Calculated properties

[r2SCAN+rVV10] Pt4Br5F11 in P1: calculated electronic band gap = 1.33 eV
[r2SCAN+U] Ba4Sr2Mg2MnZrMo2O18 in Immm: calculated electronic band gap = 1.74 eV
[HSE06] WTe2 (tungsten(IV) telluride) in Pmn21: calculated electronic band gap = 0.00 eV; vs experiment: WTe2 (Pmn21): band gap 0.07 eV (nanostructure, 1 layer, micro-focus laser ARPES at 30-40 K)
[PBEsol] TaW2MoN6 in Cmcm: calculated electronic band gap = 0.00 eV
[HSE06] BeAlAsTe in Pca21: calculated electronic band gap = 2.53 eV
[HSE06] Na6Zn3(AsO4)4 in I-43d: calculated electronic band gap = 5.00 eV
[r2SCANh] Sr8AuSn7O24 in P-1: calculated electronic band gap = 1.60 eV
[G0W0 with spin-orbit coupling] CsAg2VSe3S in Ama2: calculated electronic band gap = 1.98 eV
[r2SCAN] Li14MnN5 in Cmmm: calculated electronic band gap = 0.67 eV
[r2SCAN] Ag2HfO3 in P63/mcm: calculated electronic band gap = 1.62 eV
[r2SCAN] Ti2RuIr2GeSi in I212121: calculated electronic band gap = 0.54 eV
[HSE06] RbNaLiTlF6 in P21: calculated electronic band gap = 5.46 eV
[G0W0 with spin-orbit coupling] Bi2Ge3O9 in P63/m: calculated electronic band gap = 5.32 eV
[HSE06] Sr2(SO4)2·H2O in P3121: calculated electronic band gap = 7.50 eV
[HSE06] RbAl3Sn2As6 in I-4m2: calculated electronic band gap = 0.06 eV
[DD-r2SCANH with spin-orbit coupling] HgInGaSe2S2 in C2: calculated electronic band gap = 2.12 eV
[HSE06] EuTa7O19 in P-6c2: calculated electronic band gap = 2.75 eV
[r2SCAN] MgZnAl4O8 in Pmma: calculated electronic band gap = 5.29 eV
[r2SCAN+U] LuV2O6 in P-1: calculated electronic band gap = 1.25 eV
[r2SCAN+rVV10] Be4N2HF in I-42m: calculated electronic band gap = 3.75 eV
[HSE06] MgInSbTe in P42/m: calculated electronic band gap = 1.70 eV
[HSE06] Al4TaN5 in P3m1: calculated electronic band gap = 0.80 eV
[HSE06] CuTi5TaO13 in Cm: calculated electronic band gap = 2.86 eV
[HSE06] Mg2HgZn2Se5 in I-4m2: calculated electronic band gap = 1.92 eV
[HSE06] AlMoO4 in C2/m: calculated electronic band gap = 2.17 eV
[HSE06] rocksalt indium mononitride: calculated electronic band gap = 1.04 eV; vs experiment: InN (phase not stated): band gap 0.7 eV (approximate, revised value)
[HSE06] SrCe2O4 in R-3m: calculated electronic band gap = 2.62 eV
[DD-r2SCANH with spin-orbit coupling] RbK3Cu12Se8 in P-3m1: calculated electronic band gap = 2.50 eV
[HSE06] RbB4CN3 in C2/c: calculated electronic band gap = 2.21 eV
[HSE06] AgZn3GaS5 in P1: calculated electronic band gap = 2.80 eV
[r2SCAN+rVV10] In13Ge2B2As15S64 in P1: calculated electronic band gap = 1.56 eV
[HSE06] Cs4CaI6 in R-3c: calculated electronic band gap = 4.90 eV